Computed values

Task: estimate the PET-OMAD-S (machine-learned potential) result for monoclinic Sn4S5Te3 [Pm] (remark: doubtful: it includes the strain energy of another functional's geometry).
Answer: ΔHf -0.27 eV atom⁻¹

Q: What does PBE+D3(BJ) give for an ultrathin sheet of monoclinic SnSSe [Cm] (2L) (remark: doubtful)?
A: The me* is 0.35 mₑ.

Q: What does SevenNet-l3i5 (machine-learned potential) give for a neutral Lu monovacancy (VLu) in B2 LuIr [Pm-3m] (Ir-rich limit, 32-atom supercell)?
A: The formation enthalpy is 1.90 eV.

Task: estimate the DFT-PBE result for the (11-20) facet of CuPt-ordered GaAlAs2 (4.1 Å thick film).
Answer: CBM depth below vacuum 3.68 eV

Task: estimate the PET-MAD-S 1.6 (machine-learned potential) result for triclinic Sn2S3Se [P1].
Answer: mean atomic volume 29.0 A^3/atom

Q: What does DFT (LDA) give for the (001) surface of TiGeSi [P2/c] (9.1 Å film) (remark: doubtful: it includes the strain energy of another functional's geometry)?
A: The surface energy γ is 2.00 J m-2.

Q: What does vdW-DF-cx give for a neutral Se-on-Cu antisite in stannite Cu2CdSnSe4 [I-42m] (32-atom cell, from the pure elements) (remark: doubtful: it includes the strain energy of another functional's geometry)?
A: The formation enthalpy is 1.29 eV.

Q: What does DFT-PBEsol give for tetragonal Na3Cu2F5 [I4/mmm]?
A: The lattice parameter a is 3.370 angstrom, the c lattice constant is 21.56 angstrom, the ρ is 3.949 g cm⁻³, the nearest-neighbor distance averaged over all atoms is 2.093 angstrom and the minimum interatomic distance is 1.980 angstrom.

Task: estimate the TPSS result for N substituting for O (NO) in cubic Sr2RuFeO6 [Fm-3m] (8.33% N doping) (remark: not the ground state).
Answer: D(E) averaged from about 0.4 eV below to about 0.4 eV above EF 0.337 states/eV per atom, near-EF spin polarization 4.24 %, M_tot per cell 10.47 μ_B and maximum spin magnetic moment on a single atom 3.651 μ_B

Q: What does DFT-PBE give for orthorhombic Hf2Ti2NbC3N2 [Imm2] (remark: doubtful: it includes the strain energy of another functional's geometry)?
A: The enthalpy of mixing ΔH_mix from the Imm2 end members Hf2Ti2NbN5 and Hf2Ti2NbC5 is -44.69 meV/atom.

Q: What does DFT-PBE give for a neutral interstitial H atom (H(i)) in rhombohedral NaLiNb2O6 [R3] (calculated in a cell of 40 atoms)?
A: The maximum host-atom displacement is 0.453 angstrom.

Q: What does DFT-r2SCAN give for the (100) facet of orthorhombic TaWMoSi6 [Fmm2] (9.1 Å thick film)?
A: The D(E) averaged from about 0.2 eV below to about 0.2 eV above EF is 0.525 states/eV per atom.

Task: estimate the DFT (LDA) result for LuN [Fm-3m].
Answer: mean atomic volume 12.7 A^3/atom
Measurements on it find a volume of 13.53 Å³/atom (diffraction).

Q: What does PBE+SOC give for CrB-type ZrSi?
A: The D(E) averaged from about 0.2 eV below to about 0.2 eV above EF is 0.271 states/eV per atom and the mean Fermi speed is 4.699 10⁵ m/s.

Task: estimate the DFT-PBEsol result for tetragonal Al5PAs4 [I-4].
Answer: mean atomic volume 22.4 A^3/atom

Task: estimate the RPBE+D3(BJ) result for an ultrathin sheet of 2H-SnS2 [P-3m1] (1L).
Answer: ionization potential (IP) 7.00 eV
Experiment gives SnS2 (P-3m1) an ionisation energy of 6.44 eV (single crystal, 300 K, slight surface contamination, possible band bending, XPS).

Q: What does PBE0@PBE give for the (001) surface of RuTe2 [Pa-3] (9.7 Å film)?
A: The theoretical energy gap is 1.73 eV.
In the lab, bulk RuTe2 (Pa-3) shows a band gap of 0.39 eV (single crystal, optical absorption).

Task: estimate the DFT-PBE result for the (11-20) facet of rhombohedral GaAlNAs [R3m] (7.1 Å thick film).
Answer: surface energy γ 0.07 J m-2

Task: estimate the DFT-PBE result for cubic In4Sb3As [P-43m] (remark: doubtful).
Answer: isotropic shear modulus μ (Hill approximation) 16.40 GPa, polycrystalline Young's modulus (Hill) 43.12 GPa, elastic stiffness c11 54.26 GPa, elastic stiffness c12 31.05 GPa, elastic stiffness c44 20.68 GPa and polycrystalline Poisson's ratio ν (Hill average) 0.315

Task: estimate the PBE+D3(BJ) result for WMoSe4 [P-3m1].
Answer: lattice parameter a 3.277 angstrom and c lattice constant 25.50 angstrom

Task: estimate the DFT-PBEsol result for the (001) facet of tetragonal Ta2TiC3 [I4/mmm] (13.2 Å thick film).
Answer: nearest-neighbor distance averaged over all atoms 2.130 angstrom, slab thickness d between the centres of the outermost atoms 11.07 angstrom and minimum interatomic distance 2.039 angstrom

Q: What does DFT-PBEsol give for the (111) facet of cubic CdH2 [Fm-3m] (17.5 Å thick film) (remark: doubtful: the cells may differ in a second way, such as a distortion that only some of them made, so their differences needn't come from the stated change)?
A: The electron work function is 4.10 eV.

Task: estimate the DFT-PBEsol result for the (100) facet of monoclinic CdBiS2Br [C2/m] (6.6 Å thick film) (remark: doubtful: it includes the strain energy of another functional's geometry).
Answer: surface energy γ 0.57 J m-2

Task: estimate the DFT-r2SCAN result for the (11-20) surface of MgS2 [R-3m] (7.9 Å film).
Answer: CBM depth below vacuum 3.91 eV

Task: estimate the WC result for the (11-20) facet of rhombohedral CuAl [R-3m] (8.2 Å thick film) (remark: doubtful).
Answer: D(E) averaged from about 0.2 eV below to about 0.2 eV above EF 0.485 states/eV per atom

Q: What does AM05 give for the (110) facet of cubic GeNiSi [F-43m] (4.0 Å thick film)?
A: The D(E) averaged from about 0.2 eV below to about 0.2 eV above EF is 0.426 states/eV per atom.

Q: What does DFT-PBE give for the (11-20) facet of rhombohedral RhCo [R-3m] (7.9 Å thick film)?
A: The D(E) averaged from about 0.2 eV below to about 0.2 eV above EF is 1.481 states/eV per atom, the near-EF spin polarization is -30.11 % and the maximum spin magnetic moment on a single atom is 1.977 μ_B.

Task: estimate the bond-order (force field) result for the (110) surface of zinc-blende CdSe [F-43m] (11.0 Å film).
Answer: surface energy γ 0.75 J m-2

Q: What does HSE06@PBE give for the (100) facet of monoclinic GeSi4 [C2/m] (H-capped slab of thickness 16.9 Å)?
A: The ionization potential (IP) is 5.00 eV.

Q: What does HSE06@PBE give for tetragonal CdZn2Te3 [I-4m2]?
A: The theoretical energy gap is 1.87 eV.

Q: What does DFT-r2SCAN give for triclinic Sn3Si5 [P1]?
A: The D(E) averaged from about 0.4 eV below to about 0.4 eV above EF is 0.131 states/eV per atom.

Q: What does DFT-PBE give for the (11-20) facet of hexagonal ZrTiN2 [P-6m2] (7.6 Å thick film)?
A: The D(E) averaged from about 0.2 eV below to about 0.2 eV above EF is 0.538 states/eV per atom.